Calculated properties

The Si_{Al} defect (site 1 of 3) in ordered Ga0.5Al1.5O3 (R3) (site fraction 1/12) was studied in GGA-PBEsol, where its calculated widest band gap in the vicinity of the Fermi level equals 4.109 eV and its calculated electronic gap between occupied and empty levels equals 0.000 eV. As measured, Ga0.5Al1.5O3 (alloy, R-3c) has a band gap of 7.88 eV (film, XPS energy-loss onset).

Within GGA-PBEsol, the V_{Ti}^{×} defect in a sheet of TiS2 (48 atoms/cell) is found to have a height difference Δz between the highest and lowest atoms of 2.914 Å, a mean radial displacement of the defect's first coordination shell (positive outward) of 0.000 Å and a largest displacement of a host atom of 0.086 Å.

Within PET-OMat-S (machine-learned potential), Li9Si4 (P63/mmc) is found to have a GH of 29.60 GPa, an E_VRH of 70.71 GPa, a C11 of 80.64 GPa, a C12 of 31.87 GPa, a C13 of -0.77 GPa and a C33 of 125.5 GPa.

BiY4Sb3 (Pm-3m) was studied in GGA-PBE, where its GH equals 34.96 GPa, its E_VRH equals 87.53 GPa, its max. Γ phonon freq. (computed cell) equals 158.6 cm-1, its excess enthalpy over a mechanical mixture of Fm-3m YBi and Fm-3m YSb equals 3.678 meV atom⁻¹, its νH equals 0.252 and its longitudinal wave velocity of the polycrystalline aggregate equals 4.068 km s⁻¹.

The H_{i}^{×} defect in rutile (TiO2) (24 atoms/cell) was studied in LAK, where its calculated widest band gap in the vicinity of the Fermi level equals 2.785 eV and its calculated electronic gap between occupied and empty levels equals 0.000 eV. As measured, undoped TiO2 (rutile, P42/mnm) has a band gap of 3.0 eV.

Within SevenNet-l3i5+D3(BJ) (machine-learned potential), NbTaP2O10 (P4mm) is found to have a GH of 61.40 GPa, an E_VRH of 157.2 GPa, a max. Γ phonon freq. (computed cell) of 1133 cm-1, an excess enthalpy over a mechanical mixture of P4/nmm NbPO5 and P4/nmm TaPO5 of 1.334 meV atom⁻¹, a νH of 0.280 and a longitudinal wave velocity of the polycrystalline aggregate of 6.462 km s⁻¹.

Within DFT-LDA, the Si_{Ni}^{×} defect in NiTiSi2 (P4/mmm) (32 atoms/cell) is found to have a mean radial displacement of the defect's first coordination shell (positive outward) of 0.053 Å and a largest displacement of a host atom of 0.196 Å.

The (110) surface of ZnTe (F-43m) (10.9 Å film) was studied in GGA-PBE, where its ionisation energy equals 5.19 eV. In the lab, the (110) surface of ZnTe (F-43m) shows an ionisation energy of 5.75 eV ((110) face).

The N_{O} defect (site 2 of 6) in ordered Hf0.75Zr0.25O2 (Amm2) (site fraction 1/16) was studied in GGA-PBEsol, where its net spin magnetic moment per cell equals 0.999 Bohr magnetons and its maximum site-projected spin moment equals 0.422 Bohr magnetons.

A (001) slab of NbMnSi2 (P2_1) (14.3 Å slab) was studied in GGA-PBEsol, where its average nearest-neighbour interatomic distance equals 2.348 Å, its slab thickness between the outermost nuclei equals 12.39 Å and its minimum interatomic distance equals 2.282 Å.

A neutral As vacancy (site 2 of 3) in In3Al2P2As3 (Cm) (30-atom cell) was studied in r2SCAN+D4 (remark: doubtful), where its net spin magnetic moment per cell equals 0.333 Bohr magnetons and its maximum site-projected spin moment equals 0.034 Bohr magnetons.

Within WC, Mn3Co2IrGe6 (Cmmm) is found to have a magnetic moment of 0.43 μB/atom.

Within GGA-PBE, TiNbO4 (Cmmm) is found to have a V/N of 11.4 Å³ per atom.

The Au_{Mg}^{×} defect in Mg2Au3 (P-3m1) (30-atom host supercell, Mg-rich regime) was studied in r²SCAN, where its ΔEf equals 1.66 eV.

CoTiSi (Pnma) was studied in GGA-PBE, where its E_form equals -0.81 eV atom⁻¹.

The (100) surface of TiWO5 (Pmn21) (9.5 Å film) was studied in r²SCAN, where its calculated smallest direct gap equals 1.883 eV.